DFT results

formula & symmetry & case & functional & remark & theoretical lowest direct bandgap [eV] & measured \\
\hline
Ca₂PbO₄ & No. 55 & (010) surface plane, 19.8 Å slab & r²SCAN+rVV10 & - & 2.219 & - \\
Al₃P₂As & No. 44 & (010) surface plane, 17.6 Å slab & DFT (PBE) & - & 1.554 & - \\
CdZnSSe & No. 160 & (112̄0) surface plane, 6.1 Å slab & PBE+D3(BJ) & - & 1.820 & Cd0.5Zn0.5S0.5Se0.5 (wurtzite, P63mc): band gap 2.43 eV (film, 300 K, optical transmission) \\
HfTiO₄ & No. 119 & - & PW91 & - & 2.508 & - \\
ZrS2 & P21/c & - & HSE06@PBE & - & 1.935 & - \\
tetradymite-type Bi₂Se₂Te & - & freestanding sheet, 2 layers thick & HSE06@PBE & - & 1.298 & bulk Bi2Se2Te (alloy, R-3m): band gap 0.25 eV (ARPES at 10-80 K) \\
MgC2 & I4/mmm & (001) surface, 11.3 Å film & HSE06@PBE & - & 3.921 & - \\
2H-WTe2 & P63/mmc & sheet, 3 layers & DFT-LDA & - & 0.999 & - \\
TlVC₂ & No. 160 & - & DFT-LDA & - & 0.631 & - \\
Bi₂S₃ & No. 166 & freestanding sheet, 1L nanosheet & HSE03 & - & 1.892 & Bi2S3 (Pnma): smallest direct gap 1.7 eV (electrodeposited film) \\
GaAlO₃ & No. 31 & (100) surface plane, 9.2 Å slab & HSEsol & doubtful: the cells may differ in a second way, such as a distortion that only some of them made, so their differences needn't come from the stated change & 4.217 & GaAlO3 (alloy, R-3c): band gap 6.45 eV (film, XPS energy-loss onset) \\
sphalerite-type CdSe & - & (110) surface plane, 10.8 Å slab & HSE06@PBE & - & 2.031 & bulk CdSe (sphalerite, F-43m): band gap 1.7 eV (300 K, direct) \\